| Crystal | Space group | Case | experimental value | Theory | Remark | Result |
|---|---|---|---|---|---|---|
| SnSiSSe₃ | Cm, monoclinic | - | - | HSE06+D3(BJ) | - | theoretical band gap 1.04 eV |
| TiTe | Pnma, orthorhombic | - | - | LDA+SOC | - | density of states N(E) averaged over approximately E_F ± 0.4 eV 0.755 states/eV per atom |
| BaSrLaNbO₆ | Cm, monoclinic | - | - | DFT-PBEsol | doubtful | CBM effective mass 1.04 mₑ |
| MgLa₂Hg₃ | P4/mmm, tetragonal | - | - | DFT-r2SCAN | - | density 9.599 g/cm3; mean nearest-neighbour distance 3.199 Å; a-axis lattice constant 3.582 Å; lattice constant c 12.19 Å; average distance from the Mg site to its 8 nearest neighbors 3.039 Å |
| In₂GaAlSe₄ | C2, monoclinic | +3% biaxial strain in the (001) plane | - | DFT-PBEsol | - | average volume per atom 28.0 Å³ per atom |
| CaCdAsH | P6₃mc, hexagonal | +1.5% uniaxial strain along [11-20], other dimensions held | - | r2SCAN+D3(BJ) | - | theoretical minimum direct band gap 1.586 eV |
| Sc₆In₂GaS₃ | C2/m, monoclinic | - | - | MACE-MPA-0 (machine-learned potential) | - | speed of sound (shear waves, polycrystal) 3.061 km s⁻¹; elastic Debye temperature θ_D 370.4 K |
| BaPt₂In₂ | I4/mmm, tetragonal | - | - | DFT-r2SCAN | - | ΔE_f -0.79 eV/atom |
| HfZr₃Cu₂ | P4mm, tetragonal | on the lattice of HfZr3Au2 | - | vdW-DF3-opt1 | - | density of states N(E) averaged over approximately E_F ± 0.2 eV 0.669 states/eV per atom |
| CsNa₂YCl₆ | R3, rhombohedral | - | - | DFT-r2SCAN | doubtful | CBM effective mass 4.73 mₑ |
| Ga₃AlPAs₃ | P3m1, trigonal | +1% biaxial strain in the (0001) plane | - | GFN1-xTB (tight binding) | - | average volume per atom 23.4 Å³ per atom |
| AlN | F-43m | - | AlN (P63mc): volume = 10.43 Å³/atom (diffraction) | optB88-vdW | - | average volume per atom 10.6 Å³ per atom |
| Co₃Ir₃Ni₂Si₄ | I-42m, tetragonal | - | - | vdW-DF3-opt1 | - | density of states N(E) averaged over approximately E_F ± 0.4 eV 0.857 states/eV per atom; ΔH_mix relative to Ir₃NiSi₂ (P-4m2) and Co₃NiSi₂ (P-4m2) 25.92 meV per atom |
| Ba₂BiNbO₆ | R-3, rhombohedral | - | Ba2BiNbO6 (double perovskite, R-3): band gap = 2.8 eV (film, 300 K, UV-vis-NIR absorption) | MN12-SX | - | theoretical band gap 3.43 eV |
| Al2In2PAsSb2 | Cm | -1% uniaxial strain along [100] | - | HISS | - | average volume per atom 27.4 Å³ per atom |
| β-GaS | P6₃/mmc, hexagonal | - | - | HSE06+D3 | - | lowest ω_opt(Γ) (< 0 if imaginary) 24.53 1/cm |
| CdInSbSe | R3m, rhombohedral | - | - | PET-OMAD-S (machine-learned potential) | - | lowest ω_opt(Γ) (< 0 if imaginary) 37.64 1/cm; direction-averaged lattice contribution to the thermal conductivity at 300 K 5.876 W/m-K; κ_L perpendicular to c at 300 K 5.721 W/m-K; c-axis lattice thermal conductivity at 300 K 6.185 W/m-K; average lattice thermal conductivity of the isotopically pure crystal at 300 K 5.927 W/m-K |
| BaSrMg2SeS3 | Pmm2 | - | - | DFT-PBEsol | - | longitudinal sound speed in the polycrystalline material 4.795 km s⁻¹; speed of sound (shear waves, polycrystal) 2.643 km s⁻¹; elastic Debye temperature θ_D 302.0 K |
| TaPt | Cmcm, orthorhombic | -1.5% biaxial strain in the (010) plane | - | EAM (force field) | - | lowest ω_opt(Γ) (< 0 if imaginary) 10.22 1/cm |
| Rh2PdAuNi4Ge4 | I4mm | +1.6% biaxial strain in the (001) plane | - | r2SCAN+SOC | - | density of states N(E) averaged over approximately E_F ± 0.4 eV 0.333 states/eV per atom; strain energy 5.304 meV per atom; avg. in-plane stress (+ = tension) 3.810 GPa |
| HfTiS4 | Pmn21 | - | - | DFT-r2SCAN | - | ΔE_f -1.52 eV/atom |
| MoWC₂ | P-1, triclinic | - | - | DFT-PBEsol | - | ΔE_f 0.26 eV/atom |
| ScAlO₃ | R-3, rhombohedral | - | - | DFT-PBEsol | - | lowest ω_opt(Γ) (< 0 if imaginary) 231.9 1/cm; relative permittivity ε_r (electronic contribution, averaged over directions) 4.173; direction-averaged lattice contribution to the thermal conductivity at 300 K 14.01 W/m-K; κ_L perpendicular to c at 300 K 13.88 W/m-K; c-axis lattice thermal conductivity at 300 K 14.28 W/m-K; average lattice thermal conductivity of the isotopically pure crystal at 300 K 14.02 W/m-K |
| FeC₂N₂Se₂ | C2/m, monoclinic | - | - | DFT-r2SCAN | not the ground state | maximum site-projected spin moment 3.366 μ_B |
| LiNbS₃ | R3c, rhombohedral | - | - | r2SCAN0 | - | theoretical band gap 2.30 eV |
| TlHCl | I4/mmm, tetragonal | - | - | DFT (LDA) | - | average volume per atom 22.7 Å³ per atom |
| InGaAlAs₃ | Imm2, orthorhombic | - | - | DFT (LDA) | - | ΔE_f -0.33 eV/atom |
| Sr₃TaN₃ | Cmcm, orthorhombic | - | - | DFT-r2SCAN | - | CBM effective mass 0.78 mₑ |
| ZrTaSi₂ | P2₁/m, monoclinic | - | - | DFT-HSE06 | - | theoretical band gap 0.00 eV |
| Cu₂S | C2/m, monoclinic | - | Cu2S (monoclinic low chalcocite, P21/c): smallest direct gap = 1.28 eV (nanostructure, film, UV-visible reflectance) | r2SCAN+D3(BJ) | doubtful: the gap is so narrow that the bands may be crossed or inverted | theoretical minimum direct band gap 0.128 eV |
| CdZn₃SeTe₃ | R3m, rhombohedral | at 8 GPa | - | PET-OMAD-S (machine-learned potential) | - | average volume per atom 24.8 Å³ per atom |
| Ru₅Pt₃ | Amm2, orthorhombic | - | - | DFT-PBEsol | without LO-TO splitting | highest Γ-point phonon frequency 229 1/cm |